Calculated properties

We ran r²SCAN on reidite (zirconium(IV) silicate) (at 10 GPa) (remark: without LO-TO splitting) and found that its highest optical phonon frequency at Γ is 932 1/cm. As measured, ZrSiO4 (I41/a) at ambient pressure has a highest zone-centre phonon of 887 cm⁻¹ (298 K, Raman).

We ran PBEsol on monteponite (cadmium monoxide) (-1.5% biaxial strain in the (110) plane) (remark: without LO-TO splitting) and found that its highest optical phonon frequency at Γ is 294 1/cm. In experiments on unstrained CdO (rocksalt, Fm-3m), the highest zone-centre phonon is 262 cm⁻¹ (infrared measurements).

We ran PBEsol on Pb$_4$MgSe$_5$ (R$\bar{3}$m, #166) (remark: without LO-TO splitting) and found that its highest optical phonon frequency at Γ is 228 1/cm.

When HfTiSe$_4$ (P2/m, #10) (at 1 GPa) is calculated with rVV10 (remark: without LO-TO splitting), the highest optical phonon frequency at Γ is 257 1/cm.

When YCuGa5 (P4/mmm) is calculated with SevenNet-l3i5 (machine-learned potential) (remark: without LO-TO splitting), the highest optical phonon frequency at Γ is 190 1/cm.

We ran HSE06 on ZrNbP (I4/mmm, #139) (remark: without LO-TO splitting) and found that its highest optical phonon frequency at Γ is 340 1/cm.

We ran PBEsol on Pb$_7$Sn$_3$ (C2/m, #12) (+1% biaxial strain in the (001) plane) (remark: without LO-TO splitting) and found that its highest optical phonon frequency at Γ is 83 1/cm.

When Fe$_2$Co (P$\bar{3}$m1, #164) is calculated with HSE12 (remark: without LO-TO splitting), the highest optical phonon frequency at Γ is 303 1/cm.

When In$_2$Al$_2$SbAs$_3$ (P$\bar{4}$m2, #115) (+1.5% uniaxial strain along [001], other dimensions held) is calculated with LDA (remark: without LO-TO splitting), the highest optical phonon frequency at Γ is 353 1/cm.

We ran r²SCAN on Ca$_4$Au$_2$SbP (P2/m, #10) (remark: without LO-TO splitting) and found that its highest optical phonon frequency at Γ is 238 1/cm.

We ran PBEsol on PtPdSi$_4$ (P4/mmm, #123) (at 5 GPa) (remark: without LO-TO splitting) and found that its highest optical phonon frequency at Γ is 402 1/cm.

We ran PBEsol on FeAgNi (I4mm, #107) (remark: without LO-TO splitting) and found that its highest optical phonon frequency at Γ is 257 1/cm.

When Pb$_2$Cd$_2$S$_3$Se (R$\bar{3}$m, #166) is calculated with PBEsol (remark: without LO-TO splitting), the highest optical phonon frequency at Γ is 243 1/cm.

We ran PBEsol on MgBeSn$_2$P$_2$As$_2$ (P1, #1) (+1% biaxial strain in the (001) plane) (remark: without LO-TO splitting) and found that its highest optical phonon frequency at Γ is 531 1/cm.

We ran r²SCAN on MgGa$_2$Se$_2$Te$_2$ (C2, #5) (+2% biaxial strain in the (100) plane) (remark: without LO-TO splitting) and found that its highest optical phonon frequency at Γ is 260 1/cm.

When rock-salt scandium(III) nitride (Fm$\bar{3}$m, #225) is calculated with LDA (remark: without LO-TO splitting), the highest optical phonon frequency at Γ is 317 1/cm. In experiments on ScN (Fm-3m), the highest zone-centre phonon is 340.7 cm⁻¹ (film, spectroscopic ellipsometry).